First-principles data

crystal  symmetry  system  theory  remark  result  measured
LaScB<sub>2</sub>O<sub>6</sub>  R-3  Hf<sub>Sc</sub> center, 1 of 4 replaced  r2SCAN  -  lattice parameter along the a axis 5.000 angstrom; cell length c 16.55 angstrom; ⟨d<sub>NN</sub>⟩ (dopant site, 6-fold coordination) 2.097 angstrom; ΔV/V (per-atom volumes) 1.112 %  -
Ti3CoSi2  Pnnm  -  r2SCAN  -  lattice parameter along the a axis 5.086 angstrom; cell length b 8.925 angstrom; cell length c 3.744 angstrom; ρ 5.056 g/cc; average nearest-neighbor distance 2.432 angstrom; smallest interatomic separation 2.300 angstrom  -
RbBaRhF<sub>6</sub>  F-43m  -  HSE06  -  lattice parameter along the a axis 8.345 angstrom  -
Ti<sub>3</sub>Nb<sub>3</sub>Co<sub>7</sub>  R3m  -  r2SCAN  doubtful  lattice parameter along the a axis 4.834 angstrom; cell length c 25.98 angstrom  -
VSn<sub>2</sub>PtSe<sub>8</sub>  P2/m  N<sub>Se</sub> center (next to 1 Pt and 2 Sn), 1 of 16 replaced  r²SCAN+D3(BJ)  -  lattice parameter along the a axis 5.803 angstrom; cell length b 3.695 angstrom; cell length c 12.90 angstrom; ⟨d<sub>NN</sub>⟩ (dopant site, 3-fold coordination) 2.149 angstrom; ΔV/V (per-atom volumes) -0.925 %  -
Ti<sub>2</sub>TaC<sub>2</sub>N  P-3m1  -  r2SCAN  -  lattice parameter along the a axis 3.081 angstrom; cell length c 7.525 angstrom  -
Ca3SiO  Pnma  -  r2SCAN  -  lattice parameter along the a axis 6.653 angstrom; cell length b 9.428 angstrom; cell length c 6.672 angstrom; ρ 2.608 g/cc; average nearest-neighbor distance 2.513 angstrom; average distance between Si and its 12 nearest neighbours 3.337 angstrom  a = 6.666, b = 9.426, c = 6.676 Å (diffraction, on the paper's own axes)
InGaO<sub>3</sub> II  -  Al<sub>Ga</sub> center, doped with 25% aluminum  HSE06  -  lattice parameter along the a axis 3.301 angstrom; cell length c 11.99 angstrom; ⟨d<sub>NN</sub>⟩ (dopant site, 5-fold coordination) 1.889 angstrom; ΔV/V (per-atom volumes) -1.394 %  -
ZrNiAuAl  -  (10-10) thin film, roughly 11 angstroms thick  PBEsol  -  lattice parameter along the a axis 4.249 angstrom; cell length b 8.300 angstrom; average nearest-neighbor distance 2.526 angstrom; z<sub>max</sub> − z<sub>min</sub> of the atomic positions 9.795 angstrom  -
iron(III) oxide  R-3c  Cu<sub>Fe</sub> center, 1 of 16 replaced  r2SCAN  doubtful  lattice parameter along the a axis 5.081 angstrom; cell length c 13.75 angstrom; ⟨d<sub>NN</sub>⟩ (dopant site, 6-fold coordination) 2.011 angstrom; ΔV/V (per-atom volumes) 18.53 %  -
Si<sub>8</sub>CGe<sub>7</sub>  Pm  Ga<sub>Si</sub> center (site 4 of 8), doped with 12.5% gallium  r2SCAN  -  lattice parameter along the a axis 6.663 angstrom; cell length b 3.785 angstrom; cell length c 12.81 angstrom; ⟨d<sub>NN</sub>⟩ (dopant site, 4-fold coordination) 2.450 angstrom; ΔV/V (per-atom volumes) 0.699 %  -
Nb3W5  Im-3m  -  r2SCAN  -  lattice parameter along the a axis 6.422 angstrom  -